[GGA-PBEsol] Si2CN4 [Aea2], +2.25% shear strain between [001] and [100]: calculated band gap = 4.29 eV
[HSE03] WAuSe4 [#10]: electronic DOS in a window of about ±0.4 eV centered on the Fermi energy = 0.351 states/eV per atom
[GGA-PBEsol] Ga4NP2As [#160]: average volume per atom = 18.5 Å^3/atom
[RPA@r2SCAN] NiCu4 [I4/m]: ΔHf = 0.01 eV atom⁻¹
[r²SCAN] Sn2SeS3 [#5]: low-frequency dielectric constant = 8.8
[GGA-PBEsol] Cs2BaCd2Se4 [#12], +3.6% strain applied along the [100] axis: lowest q = 0 optical phonon frequency ν_opt (minus sign if imaginary) = 32.44 cm-1, mean high-frequency relative permittivity = 5.129, long-wavelength index of refraction (isotropic average) = 2.265
[GGA-PBEsol] Bi2O2Se [#139], +1% strain applied along the [100] axis: lowest q = 0 optical phonon frequency ν_opt (minus sign if imaginary) = 45.33 cm-1, isotropic average of the lattice thermal conductivity tensor at 300 K = 2.430 W m⁻¹ K⁻¹, lattice thermal conductivity perpendicular to the c axis at 300 K = 2.900 W m⁻¹ K⁻¹, κph ∥ c at 300 K = 1.491 W m⁻¹ K⁻¹, average κL at 300 K (isotopically pure) = 2.446 W m⁻¹ K⁻¹ [lab value: unstrained Bi2O2Se (I4/mmm): thermal conductivity = 1 W/(m K) (polycrystal, 295 K, measured total); unstrained Bi2O2Se (I4/mmm): thermal conductivity = 1.74 W/(m K) (single crystal, in the basal plane, 300 K, frequency-domain thermoreflectance), thermal conductivity = 0.92 W/(m K) (single crystal, along c, 300 K, frequency-domain thermoreflectance)]
[r2SCAN+rVV10] ZrHfS3Te [#156], +0.5% (0001) biaxial strain: average volume per atom = 25.1 Å^3/atom
[r²SCAN] HfZr3Ge4Sb4 [#107]: density = 8.077 g/cc, average distance from each atom to its closest neighbor = 2.843 angstrom, unit cell dimension a = 5.397 angstrom, unit-cell parameter c = 17.36 angstrom, average distance from Hf to its 9 nearest neighbors = 2.939 angstrom, average distance from Zr to its 9 nearest neighbors = 2.947 angstrom
[GGA-PBEsol] V4AuAlC2 [#187]: electronic DOS in a window of about ±0.2 eV centered on the Fermi energy = 0.475 states/eV per atom, arithmetic mean of the Voigt and Reuss shear moduli = 121.6 GPa, isotropic Young's modulus in the Voigt–Reuss–Hill (VRH) scheme = 303.5 GPa, C11 = 373.2 GPa, C12 = 108.4 GPa, C13 = 123.1 GPa
[SevenNet-l3i5 (machine-learned potential)] Sn3Ge5 [Pmm2] (remark: without LO-TO splitting): highest Γ-point phonon frequency = 222 cm-1
[HSE] TaAu5 [P4/mmm]: calculated band gap = 0.00 eV
[LDA] Hg3SSeTe [#156]: average volume per atom = 28.5 Å^3/atom
[r²SCAN] CsTiO6I [P312], -2% biaxial strain in the (0001) plane: low-frequency dielectric constant = 9.3
[r²SCAN] AgAu2TeSe3Br [#8]: unit cell dimension a = 9.562 angstrom, lattice parameter b = 8.299 angstrom, unit-cell parameter c = 5.694 angstrom, density = 7.011 g/cc, average distance from each atom to its closest neighbor = 2.534 angstrom, β (conventional cell) = 97.32 °
[r²SCAN] ScSbS [#129]: phonon contribution to the basal-plane electrical resistivity at 300 K = 10.08 μΩ cm, phonon-limited resistivity along the c axis at 300 K = 246.4 μΩ cm, total EPC strength λ = 0.339, conduction-electron mean free path at 300 K = 11.96 nm
[GGA-PBEsol] Ba3NbSn2O9 [#164]: ΔHf = -2.49 eV atom⁻¹
[GGA-PBEsol] Ni2Sn [#59] (remark: without LO-TO splitting): highest Γ-point phonon frequency = 272 cm-1
[GGA-PBEsol] 8H-SiC, +3% strain along [1-100], no Poisson relaxation: low-frequency dielectric constant = 10.8 [lab value: unstrained SiC (4H, P63mc): static permittivity = 10.1]
[HSE12s] Ba2Sr3LaCa6 [I4mm]: electronic DOS in a window of about ±0.4 eV centered on the Fermi energy = 1.341 states/eV per atom
[SG4] Rb3SeO4H [P-43m]: hole effective mass (harmonic mean over directions) = 0.990 m_0, arithmetic mean of the Voigt and Reuss shear moduli = 11.85 GPa, isotropic Young's modulus in the Voigt–Reuss–Hill (VRH) scheme = 29.91 GPa, C11 = 34.69 GPa, C12 = 14.04 GPa
[GGA-PBEsol] RhPt2Zn [Cmmm], -1.5% biaxial strain in the (001) plane (remark: without LO-TO splitting): highest Γ-point phonon frequency = 246 cm-1
[mBEEF] Zr3P4 [#220]: calculated band gap = 0.00 eV
[r2SCAN+rVV10] Ca4NBiTe [Cmcm]: conduction-band effective mass = 0.30 m_0